{"formula": "indium antimonide", "case": "(001)-plane biaxial strain: -1.5%", "xc": "DFT (LDA)", "remark": "without LO-TO splitting", "highest zone-center phonon frequency [cm⁻¹]": 183, "experiment": "unstrained InSb (zincblende, F-43m): highest zone-centre phonon 179.6 cm⁻¹ (300 K, polarized micro-Raman)"}
{"formula": "ordered AlP0.5As0.5", "sg": "Pm", "case": "cell parameters taken from Ga2PAs", "xc": "GFN1-xTB (tight binding)", "remark": "without LO-TO splitting", "highest zone-center phonon frequency [cm⁻¹]": 361}
{"formula": "Sn2AuIn", "sg": "Fm-3m", "xc": "DFT-PBE", "remark": "without LO-TO splitting", "highest zone-center phonon frequency [cm⁻¹]": 91}
{"formula": "NbSe2", "case": "sheet", "xc": "optB88-vdW", "remark": "without LO-TO splitting", "highest zone-center phonon frequency [cm⁻¹]": 283}
{"formula": "Sc2AlN3", "sg": "P-3m1", "case": "uniaxially strained by +3% along [1-100], zero transverse strain", "xc": "DFT-PBEsol", "remark": "without LO-TO splitting", "highest zone-center phonon frequency [cm⁻¹]": 676}
{"formula": "rhenium trioxide", "sg": "P6322", "case": "(0001)-plane biaxial strain: +3%", "xc": "DFT-PBEsol", "remark": "without LO-TO splitting", "highest zone-center phonon frequency [cm⁻¹]": 879}
{"formula": "Cd3HgZnSe5", "sg": "Cm", "xc": "Stillinger-Weber (force field)", "remark": "without LO-TO splitting", "highest zone-center phonon frequency [cm⁻¹]": 307}
{"formula": "KInClBr", "sg": "P4mm", "xc": "DFT-PBEsol", "remark": "without LO-TO splitting", "highest zone-center phonon frequency [cm⁻¹]": 138}
{"formula": "ordered Ba0.5Ca1.5AlNbO6", "sg": "I4mm", "xc": "DFT-PBEsol", "remark": "without LO-TO splitting", "highest zone-center phonon frequency [cm⁻¹]": 959}
{"formula": "silicon", "xc": "DFT-PBE", "remark": "without LO-TO splitting", "highest zone-center phonon frequency [cm⁻¹]": 502, "experiment": "highest zone-centre phonon 520 cm⁻¹ (Raman scattering)"}
{"formula": "KMgLaTeO6", "sg": "F-43m", "xc": "DFT-PBE", "remark": "without LO-TO splitting", "highest zone-center phonon frequency [cm⁻¹]": 761}
{"formula": "SrPbZr2O6", "sg": "I-42m", "case": "(001)-plane biaxial strain: +3%", "xc": "DFT-PBEsol", "remark": "without LO-TO splitting", "highest zone-center phonon frequency [cm⁻¹]": 784}
{"formula": "SnGeSeTe", "sg": "P4/mmm", "xc": "DFT (LDA)", "remark": "without LO-TO splitting", "highest zone-center phonon frequency [cm⁻¹]": 124}
{"formula": "VW7N8", "sg": "P3m1", "xc": "SevenNet-0 (machine-learned potential)", "remark": "without LO-TO splitting", "highest zone-center phonon frequency [cm⁻¹]": 862}
{"formula": "MoSSe", "case": "2D sheet, under an in-plane biaxial strain of +2%", "xc": "PET-OMat-S (machine-learned potential)", "remark": "without LO-TO splitting", "highest zone-center phonon frequency [cm⁻¹]": 423}
{"formula": "lithium bismuthate", "sg": "R3c", "case": "cell parameters taken from LiNbO3", "xc": "MACE-MPA-0 (machine-learned potential)", "remark": "without LO-TO splitting", "highest zone-center phonon frequency [cm⁻¹]": 642}
{"formula": "PtCo3GeSi3", "sg": "Pm", "xc": "PET-OMat-S (machine-learned potential)", "remark": "without LO-TO splitting", "highest zone-center phonon frequency [cm⁻¹]": 422}
{"formula": "Tl3SbS3", "sg": "R3m", "case": "uniaxially strained by +2.25% along [11-20], zero transverse strain", "xc": "DFT-PBEsol", "remark": "without LO-TO splitting", "highest zone-center phonon frequency [cm⁻¹]": 304, "experiment": "unstrained Tl3SbS3 (R3m): highest zone-centre phonon 326 cm⁻¹ (powder, 77 K, infrared absorption)"}
{"formula": "ordered Cd0.25Mg0.75O", "sg": "P-4m2", "xc": "MACE-MPA-0 (machine-learned potential)", "remark": "without LO-TO splitting", "highest zone-center phonon frequency [cm⁻¹]": 579}
{"formula": "hcp magnesium", "xc": "vdW-DF-cx", "remark": "without LO-TO splitting", "highest zone-center phonon frequency [cm⁻¹]": 268, "experiment": "highest zone-centre phonon 7.23 THz (hcp, 290 K, Γ3+ mode, from force-constant fit to measured phonon data)"}
{"formula": "Ba2SnTiO6", "sg": "Fm-3m", "xc": "DFT-PBE", "remark": "without LO-TO splitting", "highest zone-center phonon frequency [cm⁻¹]": 716}
{"formula": "IrAl2", "sg": "P4/mmm", "case": "+0.5% uniaxial strain along [110]", "xc": "RPBE", "remark": "without LO-TO splitting", "highest zone-center phonon frequency [cm⁻¹]": 360}
{"formula": "Ta2MoLi", "sg": "Fm-3m", "xc": "PET-OMAD-S (machine-learned potential)", "remark": "without LO-TO splitting", "highest zone-center phonon frequency [cm⁻¹]": 468}
{"formula": "AgLiClBr", "sg": "P3m1", "xc": "PET-OMAD-S (machine-learned potential)", "remark": "without LO-TO splitting", "highest zone-center phonon frequency [cm⁻¹]": 271}
{"formula": "ordered Sn0.25Si0.25Ge0.5", "sg": "P3m1", "case": "uniaxially strained by +2.4% along [11-20], zero transverse strain", "xc": "GFN1-xTB (tight binding)", "remark": "without LO-TO splitting", "highest zone-center phonon frequency [cm⁻¹]": 368}
{"formula": "ordered Ga0.75Al0.25", "sg": "I4/mmm", "case": "under 4 GPa", "xc": "DFT-PBE", "remark": "without LO-TO splitting", "highest zone-center phonon frequency [cm⁻¹]": 221}
{"formula": "ordered In0.5Ga0.5P", "sg": "P3m1", "case": "(0001)-plane biaxial strain: +2.4%", "xc": "PET-MAD-S 1.6 (machine-learned potential)", "remark": "without LO-TO splitting", "highest zone-center phonon frequency [cm⁻¹]": 343, "experiment": "unstrained In0.5Ga0.5P (alloy, F-43m): highest zone-centre phonon 372 cm⁻¹ (infrared transmission)"}
{"formula": "PtPdCl8", "sg": "Imm2", "xc": "PET-MAD-S 1.6 (machine-learned potential)", "remark": "without LO-TO splitting", "highest zone-center phonon frequency [cm⁻¹]": 366}
{"formula": "ordered Ga0.5Al0.5Sb", "sg": "P-4m2", "case": "(001)-plane biaxial strain: -1%", "xc": "RPBE", "remark": "without LO-TO splitting", "highest zone-center phonon frequency [cm⁻¹]": 317}
{"formula": "PbMgSeTe", "sg": "R3m", "xc": "DFT-PBE", "remark": "without LO-TO splitting", "highest zone-center phonon frequency [cm⁻¹]": 193}
{"formula": "ordered Zn0.5Hg0.5S", "sg": "R-3m", "xc": "MACE-MPA-0 (machine-learned potential)", "remark": "without LO-TO splitting", "highest zone-center phonon frequency [cm⁻¹]": 245}
{"formula": "BaAl2HfO6", "sg": "P4/mmm", "xc": "MACE-MPA-0 (machine-learned potential)", "remark": "without LO-TO splitting", "highest zone-center phonon frequency [cm⁻¹]": 842}